HSE06@PBE predicts that GeSi<sub>2</sub>O<sub>6</sub> (#5) (+3% biaxial strain in the (001) plane) has a calculated direct band gap of 6.790 eV.
When HfSi (Pnma) is measured, the formation enthalpy is -142 kJ/mol (298 K). DFT (PBE) gives hafnium silicide (HfSi) (#65) (started as Amm2) an E<sub>form</sub> of -0.46 eV per atom.
Experimentally, CoPt (P4/mmm) has an ordered moment of 1.7 μB (powder, for Co, neutron diffraction). DFT (PBE) predicts that intermetallic CoPt (#221) has a mean density of states in a window of roughly ±0.2 eV centred on E<sub>F</sub> of 1.683 states/eV per atom, a ⟨v<sub>F</sub>⟩ of 2.429 10⁵ m/s, a spin polarization near E<sub>F</sub> of -88.29 % and a largest single-site spin moment (m<sub>max</sub>) of 2.033 μ_B.
DFT (r2SCAN) predicts that Ta2NbN3 (Imm2) (+1.2% biaxial strain in the (001) plane) has a mean density of states in a window of roughly ±0.4 eV centred on E<sub>F</sub> of 0.112 states/eV per atom, an energy difference ΔE with respect to the unstrained lattice of 6.166 meV/atom and a mean biaxial stress (tension positive) of 7.298 GPa.
r2SCAN+rVV10 predicts that Cr<sub>2</sub>SbTe (#187) has a calculated energy band gap of 0.00 eV.
DFT (PBEsol) gives In5Sb4As (R3m) (+3% uniaxial strain along [0001]) a mean strain normal to the load axis of -0.668 %.
DFT (PBE) predicts that PbSrZr2O6 (P4/mmm) (at 12 GPa) has an atomic volume of 13.6 A^3/atom.
DFT (r2SCAN) predicts that intermetallic Au<sub>6</sub>In<sub>4</sub>SnBi (#12) (-3.6% biaxial strain in the (010) plane) has a mean density of states in a window of roughly ±0.4 eV centred on E<sub>F</sub> of 0.385 states/eV per atom.